At the Meep, on r2SCAN level, ZrNi4In [F-43m] shows a contrast for dense lines and spaces on the mask of 93.4 % and a mask-induced best-focus difference between two pitches of 12.2 nm. According to r²SCAN, the (111) surface of FeAl3 [P42/mnm] (no spin) (remark: may be polar) has a surface energy of 1.9 J m-2. According to r²SCAN, the (100) surface of Ce4N3F [Cmmm] has a WF of 2.8 eV. At the r2SCAN+rVV10 level, Nd2O2S [P-3m1] shows a formation energy from the elements of -3.4 eV per atom. In the lab, Nd2O2S (P-3m1) shows a formation enthalpy of -1734 kJ/mol (powder, average of compiled experimental values). According to r²SCAN, Y2MnFeO6 [P2_1/c] has a calculated band gap Eg of 0.4 eV. According to HSE, Gd2ZrO5 [P2_1/c] has an atomic volume of 14 Å³/atom. According to HSE, Ba4GeP4 [P-43n] has a calculated band gap Eg of 1.7 eV. At the r²SCAN level, CaPr2Cu4P4 [P-3m1] shows a visible light transmission (VLT) at 200 nm film thickness of 0.00 %, a localized surface plasmon resonance quality factor −ε1/ε2 at 555 nm of 0.00, a reflectance (555 nm) of 46 % and a polarised reflectance contrast ΔR at 555 nm of 8 points. According to Meep, on r2SCAN+rVV10 with the gap of HSE06, K3TiSe3 [C2/m] has an ER of the wire-grid polarizer (WGP) at 193 nm of 24.4 dB and a wire-grid transmission for the passed polarisation at 193 nm of 31 %. At the r2SCAN, from the Fermi surface level, InZr4N3 [P63/mmc] shows an average Drude plasma frequency of 2.46 eV. According to Boltzmann equation in PET-MAD, on a structure that the potential relaxed and DFT didn't, LiTi(HAsO4)(AsO4) [Pc] (temperature: 300) has an average lattice thermal conductivity at 300 K from the Boltzmann transport equation with a machine-learned potential of 1.91 W/mK, a largest principal value of the lattice thermal conductivity tensor at 300 K (machine learning interatomic potential, phonon BTE) of 2.21 W/mK, a Boltzmann-transport lattice thermal conductivity κl along the poorest-conducting direction at 300 K from a machine-learned force field of 1.70 W/mK, a κL anisotropy (max/min) at 300 K from the phonon BTE with an ML potential of 1.30, an average isotopically pure lattice thermal conductivity at 300 K (BTE, machine-learning potential) of 1.92 W/mK and an average phonon linewidth-to-frequency ratio at 300 K from the Boltzmann transport equation with a machine-learned interatomic potential of 4.60 %. At the HSE level, Cd5Se4S [P3m1] shows a Nv*K* for holes (HSE06) of 0.7, a HSE06 hole effective mass along the lightest direction of 0.54 m₀, a minimum same-k energy spacing between the topmost valence band and the next near the valence band maximum in HSE06 of 0.08 eV, an assured hole complexity factor calculated with the HSE06 hybrid functional of 0.7 and an assured hole density-of-states effective mass (HSE06) of 0.63 m₀. At the r2SCAN+rVV10 level, In3Te2Se2 [R-3m] shows a volumetric mass density of 6.38 g/cm³, an energy above the lowest-energy combination of other phases of 47 meV atom⁻¹, a cohesive energy of 3.12 eV per atom and an electronic density of states at the Fermi level N(EF) of 0.16 per eV per atom. According to r²SCAN, the (001) surface of Ba3Ag3Au2 [Cmcm] has a surface energy of 0.5 J m-2. At the r²SCAN level, the (211) surface of Fe13Co3 [Pm-3m] shows a surface energy of 2.7 J m-2. According to r2SCAN+U, Ba8Gd4Cu12O27 [C2/m] has a net magnetization of 0.0 μB/atom. According to r²SCAN, Cr2AlB2 MAB phase has a largest atomic magnetic moment of 0.76 μ_B, a magnetization of 0.00 T, an abs(P(EF)) of 0.00 % and an energy of the lowest non-ferromagnetic order relative to the ferromagnetic state of -5 meV per magnetic atom. At the r²SCAN level, Y2Rh3Al [R-3m] shows a shear elastic modulus of 50 GPa and a modulus of elasticity of 135 GPa. According to r²SCAN, Bi2MgO6 [P42/mnm] has an atomic volume of 13 Å³/atom. At the Meep, on r2SCAN with the gap of HSE06 level, CaSnTeO6 [P312] shows an efficiency η of a metalens zone (λ = 633 nm) of 17.6 %. According to r2SCAN+U, the (111) surface of NiIn2GeO6 [P2_1/c] has an ionization energy of 6.7 eV. At the r2SCAN+rVV10 level, GeSe2 [P-3m1] shows a compression modulus of 38 GPa. At the a learned potential, quasi-harmonic to first order, on a structure that the potential relaxed and DFT didn't level, ZrGe2 [Cmcm] shows an axial thermal expansivity (1/c)(dc/dT) at 300 K from an ML potential of 11.3 ppm/°C. At the AMSET without the carriers' screening of phonons (r2SCAN's bands fitted to HSE06's, with spin-orbit coupling) level, chalcopyrite ZnSnAs2 (temperature: 300, bands: hse06, carriers: electrons, doping: 19) shows a μe (AMSET, 300 K) of 9890 cm²/(V s), an AMSET electron mobility along the second-best axis at 300 K of 9838 cm²/(V s), a relative contribution of polar optical phonons to electron scattering in the pure crystal at 300 K of 95 %, an electron POP scattering rate at 300 K (undoped crystal) of 3.2 per ps, an AMSET-calculated mobility at 300 K for an electron concentration of 10¹⁹ cm⁻³ of 1698 cm²/(V s) and an electrical conductivity at an electron concentration of 10¹⁹ cm⁻³ and 300 K (AMSET) of 2721 S/cm.